At the PET-OMat-S (machine-learned potential) level, LiPd<sub>2</sub>Mg [Fm-3m] shows a G<sub>H</sub> of 35.10 GPa, a Hill Young's modulus E<sub>H</sub> of 92.38 GPa, a C<sub>11</sub> of 112.0 GPa, a C<sub>12</sub> of 69.44 GPa, a C<sub>44</sub> of 49.09 GPa and a Voigt-Reuss-Hill Poisson ratio ν<sub>VRH</sub> of 0.316.

As measured, AgInSe2 (I-42d) has a highest zone-centre phonon of 219 cm⁻¹ (single crystal, polarised far-infrared reflectivity at room temperature). According to PBEsol, chalcopyrite AgInSe2 [I-42d] (remark: without LO-TO splitting) has a highest phonon wavenumber at q = 0 (without LO–TO splitting) of 203 cm⁻¹.